We ran DFT-PBEsol on CaZn2O3 (space group P3m1) and found that its lattice constant a is 3.362 Å, its lattice constant c is 8.276 Å, its density is 4.485 g/cm³, its mean distance to the nearest neighbour is 1.999 Å, its shortest distance from Zn to its first shell of neighbours is 1.949 Å and its longest distance from Zn to its first shell of neighbours is 2.037 Å. We ran DFT-r2SCAN on CdZnO2 (space group I-42d) and found that its lattice constant a is 4.884 Å, its lattice constant c is 9.366 Å, its density is 6.238 g/cm³ and its mean distance to the nearest neighbour is 2.034 Å. When HfCuIn (space group P-62m) ((0001) in-plane biaxial strain of +1%) is calculated with DFT-r2SCAN, the lattice constant a is 6.873 Å, the lattice constant c is 3.985 Å, the density is 10.90 g/cm³, the mean distance to the nearest neighbour is 2.694 Å, the shortest distance from Hf to its first shell of neighbours is 2.869 Å and the longest distance from Hf to its first shell of neighbours is 3.574 Å. When HfNb2Si2C5 (space group R3m) is calculated with DFT-r2SCAN, the lattice constant a is 3.289 Å, the lattice constant c is 41.67 Å, the density is 6.134 g/cm³ and the mean distance to the nearest neighbour is 1.975 Å. We ran DFT-r2SCAN on Ag4TeO4S (space group P213) (at 20 GPa) and found that its lattice constant a is 8.153 Å, its density is 8.030 g/cm³, its mean distance to the nearest neighbour is 1.951 Å, its shortest distance from O to its first shell of neighbours is 1.449 Å, its longest distance from O to its first shell of neighbours is 1.471 Å and its change in volume is -18.61 %. As measured, Ag4TeO4S (P213) at ambient pressure has a = 8.626 Å (powder X-ray diffraction). We ran DFT-r2SCAN on B4NPAs2 (space group P-4m2) and found that its lattice constant a is 3.160 Å, its lattice constant c is 8.905 Å, its density is 4.446 g/cm³ and its mean distance to the nearest neighbour is 1.901 Å. When titanite-type CaGe2O5 (space group C2/c) is calculated with DFT-r2SCAN, the lattice constant a is 6.565 Å, the lattice constant b is 8.809 Å, the lattice constant c is 6.896 Å, the density is 4.807 g/cm³, the mean distance to the nearest neighbour is 1.842 Å and the β of the conventional cell is 113.2 °. Experiment gives CaGe2O5 (phase not stated) a density of 4.86 g/cm³. We ran rev-vdW-DF2 on HfZrVS6 (space group P3m1) and found that its lattice constant a is 3.526 Å, its lattice constant c is 17.12 Å, its density is 4.621 g/cm³ and its mean distance to the nearest neighbour is 2.496 Å. When Ba2TiSnO6 (space group P4/mmm) (uniaxial [001] strain of -0.75%) is calculated with DFT-r2SCAN, the lattice constant a is 4.082 Å, the lattice constant c is 8.053 Å, the density is 6.648 g/cm³, the mean distance to the nearest neighbour is 2.169 Å, the shortest distance from Sn to its first shell of neighbours is 2.041 Å and the longest distance from Sn to its first shell of neighbours is 2.084 Å. We ran DFT-r2SCAN on Nb3Ru (space group P4/mmm) and found that its lattice constant a is 4.556 Å, its lattice constant c is 3.215 Å, its density is 9.450 g/cm³ and its mean distance to the nearest neighbour is 2.788 Å. We ran DFT-r2SCAN on Bi2AlS4I (space group C2/m) ((001) in-plane biaxial strain of +2%) and found that its lattice constant a is 12.40 Å, its lattice constant b is 3.908 Å, its lattice constant c is 10.14 Å, its density is 5.364 g/cm³, its mean distance to the nearest neighbour is 2.616 Å and its shortest distance from S to its first shell of neighbours is 2.343 Å. We ran DFT-r2SCAN on TiNb3C3 (space group R3m) and found that its lattice constant a is 3.115 Å, its lattice constant c is 30.68 Å, its density is 7.005 g/cm³ and its mean distance to the nearest neighbour is 2.175 Å. When LaYIr2Zn (space group Pmmn) (under 1.5 GPa) is calculated with DFT-r2SCAN, the lattice constant a is 5.879 Å, the lattice constant b is 8.424 Å, the lattice constant c is 8.374 Å, the density is 10.85 g/cm³, the mean distance to the nearest neighbour is 2.723 Å and the shortest distance from Ir to its first shell of neighbours is 2.544 Å. We ran DFT-r2SCAN on CSi5 (space group C222) and found that its lattice constant a is 5.061 Å, its lattice constant b is 15.15 Å, its lattice constant c is 5.116 Å, its density is 2.582 g/cm³, its mean distance to the nearest neighbour is 2.101 Å and its shortest distance from Si to its first shell of neighbours is 1.994 Å. When CsPbGeO3F (space group P-6m2) is calculated with DFT-HSE06, the lattice constant a is 5.990 Å, the lattice constant c is 4.855 Å, the density is 5.280 g/cm³ and the mean distance to the nearest neighbour is 2.083 Å. When MgHg2Zn2Te5 (space group R3m) (R3m-type order, 43% pairs of dissimilar atoms) is calculated with DFT-r2SCAN, the lattice constant a is 4.499 Å, the lattice constant c is 55.31 Å, the density is 6.136 g/cm³ and the mean distance to the nearest neighbour is 2.722 Å. When La7YO12 (space group Pm) (under 3 GPa) is calculated with DFT-r2SCAN, the lattice constant a is 6.203 Å, the lattice constant b is 3.540 Å, the lattice constant c is 13.72 Å, the density is 6.904 g/cm³, the mean distance to the nearest neighbour is 2.385 Å and the shortest distance from Y to its first shell of neighbours is 2.311 Å. We ran r2SCAN+rVV10 on WSe2 (space group P-6m2) (at 1.5 GPa) and found that its lattice constant a is 3.288 Å, its lattice constant c is 19.87 Å, its density is 9.150 g/cm³, its mean distance to the nearest neighbour is 2.528 Å, its shortest distance from W to its first shell of neighbours is 2.528 Å and its longest distance from W to its first shell of neighbours is 2.529 Å. In the lab, WSe2 (hexagonal, P63/mmc) at ambient pressure shows a density of 9.2 g/cm³ (298 K). When InGa7Te2Se6 (space group P3m1) (under 4 GPa) is calculated with r2SCAN+D3(BJ), the lattice constant a is 3.774 Å, the lattice constant c is 31.20 Å, the density is 5.746 g/cm³, the mean distance to the nearest neighbour is 2.459 Å, the shortest distance from Te to its first shell of neighbours is 2.571 Å and the longest distance from Te to its first shell of neighbours is 2.728 Å. We ran DFT-PBEsol on Ti3Co3Ge2Si (space group P-62m) (uniaxial [11-20] strain of -3%) and found that its lattice constant a is 6.060 Å, its lattice constant c is 3.705 Å, its density is 7.089 g/cm³, its mean distance to the nearest neighbour is 2.407 Å, its shortest distance from Co to its first shell of neighbours is 2.326 Å and its longest distance from Co to its first shell of neighbours is 2.931 Å. We ran HSE06+D3 on In2TeSe (space group P63mc) and found that its lattice constant a is 4.176 Å, its lattice constant c is 17.66 Å, its density is 5.430 g/cm³ and its mean distance to the nearest neighbour is 2.739 Å. When MgIrZn2O6 (space group R3) (under 10 GPa) is calculated with DFT-r2SCAN, the lattice constant a is 5.100 Å, the lattice constant c is 13.25 Å, the density is 7.398 g/cm³, the mean distance to the nearest neighbour is 1.933 Å, the shortest distance from Ir to its first shell of neighbours is 1.919 Å and the longest distance from Ir to its first shell of neighbours is 1.930 Å. When A15 trivanadium silicide (space group Pm-3n) (uniaxial [111] strain of +1.5%) is calculated with DFT-r2SCAN, the lattice constant a is 4.690 Å, the density is 5.827 g/cm³, the mean distance to the nearest neighbour is 2.414 Å, the shortest distance from Si to its first shell of neighbours is 2.621 Å, the longest distance from Si to its first shell of neighbours is 2.622 Å and the mean transverse strain is -0.521 %. As measured, unstrained V3Si (A15, Cr3Si type, Pm-3n) has a = 4.71 Å. As measured, unstrained V3Si (Pm-3n) has a density of 5.7 g/cm³ (298 K). When C4H9PO4S (space group Pc) is calculated with r2SCAN+D3(BJ), the lattice constant a is 7.075 Å, the lattice constant b is 5.106 Å, the lattice constant c is 13.03 Å, the density is 1.515 g/cm³, the mean distance to the nearest neighbour is 1.246 Å and the β of the conventional cell is 120.9 °. We ran DFT-HSE06 on CaMgHg2Zn3S7 (space group Cm) (under 1 GPa) and found that its lattice constant a is 29.15 Å, its lattice constant b is 4.005 Å, its lattice constant c is 5.612 Å, its density is 4.575 g/cm³, its mean distance to the nearest neighbour is 2.399 Å and its shortest distance from S to its first shell of neighbours is 2.319 Å. We ran DFT-PBEsol on LaCoGe (space group P4/nmm) ((001) in-plane biaxial strain of -0.75%) and found that its lattice constant a is 4.099 Å, its lattice constant c is 7.033 Å, its density is 7.601 g/cm³, its mean distance to the nearest neighbour is 2.591 Å, its shortest distance from Co to its first shell of neighbours is 2.389 Å and its longest distance from Co to its first shell of neighbours is 2.389 Å. As measured, unstrained LaCoGe (P4/nmm) has a = 4.194, c = 7.028 Å (diffraction). We ran DFT-r2SCAN on Cd5Hg3Se6Te2 (space group R3m) and found that its lattice constant a is 4.428 Å, its lattice constant c is 86.58 Å, its density is 6.414 g/cm³, its mean distance to the nearest neighbour is 2.690 Å, its shortest distance from Te to its first shell of neighbours is 2.786 Å and its longest distance from Te to its first shell of neighbours is 2.838 Å. We ran r2SCAN+D3(BJ) on GaAs5Se6Te3 (space group P3m1) ((0001) in-plane biaxial strain of +3%) and found that its lattice constant a is 3.974 Å, its lattice constant c is 27.23 Å, its density is 5.801 g/cm³, its mean distance to the nearest neighbour is 2.715 Å, its shortest distance from Te to its first shell of neighbours is 2.946 Å and its longest distance from Te to its first shell of neighbours is 2.982 Å. We ran DFT-r2SCAN on Ga4NP2Sb (space group Pm) and found that its lattice constant a is 6.630 Å, its lattice constant b is 3.778 Å, its lattice constant c is 6.696 Å, its density is 5.013 g/cm³, its mean distance to the nearest neighbour is 2.209 Å and its β of the conventional cell is 109.7 °. When IrIn2 (space group Fddd) ((001) in-plane biaxial strain of -3%) is calculated with DFT-r2SCAN, the lattice constant a is 5.199 Å, the lattice constant b is 9.599 Å, the lattice constant c is 18.52 Å, the density is 12.13 g/cm³, the mean distance to the nearest neighbour is 2.715 Å and the shortest distance from In to its first shell of neighbours is 2.697 Å. When GeCl2F2 (space group Fdd2) is calculated with r2SCAN+D3(BJ) (remark: doubtful), the lattice constant a is 10.23 Å. When rhombohedral Al4C3 (space group R-3m) is calculated with DFT-HSE06, the lattice constant a is 3.331 Å, the lattice constant c is 24.94 Å, the density is 2.993 g/cm³, the mean distance to the nearest neighbour is 1.960 Å, the shortest distance from Al to its first shell of neighbours is 1.913 Å and the longest distance from Al to its first shell of neighbours is 2.165 Å. In experiments on it, a = 3.33, c = 24.94 Å (D71) and the density is 2.95 g/cm³ (D71).